Calculated properties

Q: What does PET-OMAD-S (machine-learned potential) give for HfPb2GeO8 [Cmmm] (remark: without LO-TO splitting)?
A: The maximum zone-center phonon frequency (no LO-TO splitting) is 709 cm⁻¹.

Task: estimate the PET-OMAD-S (machine-learned potential) result for NbWMo2 [Imm2].
Answer: mean atomic volume 15.9 A^3/atom

Q: What does r²SCAN give for Sn3SiGe4 [Cm] (+3% uniaxial strain along [001], other dimensions held)?
A: The N(E) within ~0.2 eV of EF is 0.079 states/eV per atom, the strain energy per atom is 7.679 meV per atom and the uniaxial normal stress (compression negative) is 2.973 GPa.

Task: estimate the SevenNet-l3i5 (machine-learned potential) result for YVSe4 [I41/a].
Answer: formation enthalpy -0.94 eV atom⁻¹

Task: estimate the GGA-PBEsol result for Na5LiTePo2 [Imm2].
Answer: isotropic shear modulus μ (Hill approximation) 9.94 GPa, Young's modulus (Voigt–Reuss–Hill average) 25.42 GPa, frequency of the highest optical mode at Γ in the computed cell 233.9 cm⁻¹, alloy formation enthalpy from the Immm parent compounds Na6TePo2 and Li6TePo2 18.32 meV per atom, Poisson's ratio (Hill) 0.278 and isotropic aggregate VP 2.890 km s⁻¹

Task: estimate the PBEsol+D3(BJ) result for GeSi7C2 [R3m] (at 2 GPa).
Answer: N(E) within ~0.2 eV of EF 0.095 states/eV per atom

Task: estimate the HISS result for Sn3Ge2Si3 [P3m1] (remark: without LO-TO splitting).
Answer: maximum zone-center phonon frequency (no LO-TO splitting) 395 cm⁻¹

Q: What does r²SCAN give for CrCo2In [I4/mmm]?
A: The N(E) within ~0.4 eV of EF is 1.050 states/eV per atom, the spin polarization ratio near the Fermi energy is 16.67 % and the highest spin moment of any atom is 2.190 μ_B.

Task: estimate the HSE06 result for Ba2ZnF6 [P-3m1] (-0.75% uniaxial strain along [0001]).
Answer: calculated bandgap energy 8.33 eV

Q: What does GGA-PBEsol give for Na2InGaH4 [Amm2] (+2.4% uniaxial strain along [001])?
A: The mean atomic volume is 16.1 A^3/atom.

Task: estimate the r²SCAN result for K2HgSnSe4 [I-42m] (at 1 GPa).
Answer: cell length a 7.994 angstrom, unit cell dimension c 6.989 angstrom, ρ 5.305 g cm⁻³, mean nearest-neighbour distance 2.775 angstrom, shortest Se nearest-neighbour distance 2.550 angstrom and longest Se bond length in the first coordination shell 2.722 angstrom
In experiments on K2HgSnSe4 (tetragonal) at ambient pressure, the density is 5.256 g/cm³ (calculated from X-ray cell). In experiments on K2HgSnSe4 (I-42m) at ambient pressure, a = 8.068, c = 6.95 Å (diffraction).

Task: estimate the GGA-PBEsol result for Na2AlGaS4 [I-42m].
Answer: frequency of the lowest Γ-point optical mode (negative values denote imaginary frequencies) 81.32 cm⁻¹, average high-frequency dielectric constant 5.196, n_avg (long-wavelength limit, mean over directions) 2.280 and birefringence (ne − no) 0.231

Task: estimate the GGA-PBEsol result for SrIrZn2 [R3m].
Answer: frequency of the lowest Γ-point optical mode (negative values denote imaginary frequencies) 66.12 cm⁻¹

Task: estimate the GGA-PBEsol result for Sr2Ni4SiGe3 [Amm2].
Answer: mean atomic volume 17.0 A^3/atom

Task: estimate the GGA-PBEsol result for Sr2La2O2S3 [C2/m].
Answer: compression modulus 57 GPa

Q: What does GGA-PBEsol give for Ca8N2Bi2TeSe [Amm2]?
A: The direction-averaged hole mass mh (harmonic mean) is 0.222 mₑ, the isotropic shear modulus μ (Hill approximation) is 31.34 GPa, the Young's modulus (Voigt–Reuss–Hill average) is 77.24 GPa, the Poisson's ratio (Hill) is 0.232 and the isotropic aggregate VP is 4.427 km s⁻¹.

Task: estimate the HSE06 result for KBaAs [P63/mmc].
Answer: cell length a 5.704 angstrom, unit cell dimension c 7.133 angstrom, ρ 4.153 g cm⁻³ and mean nearest-neighbour distance 3.384 angstrom

Task: estimate the GGA-PBEsol result for WNi3Ga2 [P4/mmm] (remark: without LO-TO splitting).
Answer: maximum zone-center phonon frequency (no LO-TO splitting) 242 cm⁻¹

Task: estimate the WC result for TiBiS2 [P-6m2] (+3.6% shear strain between [11-20] and [0001]).
Answer: net spin moment 0.05 μ_B/atom

Q: What does r²SCAN give for Ba2CN2Br2 [C2/m] (-1.5% biaxial strain in the (001) plane)?
A: The frequency of the lowest Γ-point optical mode (negative values denote imaginary frequencies) is 60.31 cm⁻¹, the average high-frequency dielectric constant is 3.192 and the n_avg (long-wavelength limit, mean over directions) is 1.787.

Task: estimate the GGA-PBEsol result for Pt3Ag2 [P-3m1].
Answer: ρ × λ parallel to the c axis 11.56 10⁻¹⁶ Ω m²

Task: estimate the vdW-DF-C09 result for Cr3FeAl4 [P4/mmm] (remark: not the ground state).
Answer: net spin moment 1.07 μ_B/atom

Task: estimate the PBEsol+D3(BJ) result for Ba4Sr2Te5S [Cm] (remark: doubtful: it includes the strain energy of another functional's geometry).
Answer: alloy formation enthalpy from the P-3m1 parent compounds Ba2SrS3 and Ba2SrTe3 22.68 meV per atom

Q: What does SevenNet-0 (machine-learned potential) give for InBPSb [R3m] (remark: doubtful: it relaxed to a cell whose proportions differ from the given one's by over 8%)?
A: The frequency of the lowest Γ-point optical mode (negative values denote imaginary frequencies) is 21.24 cm⁻¹.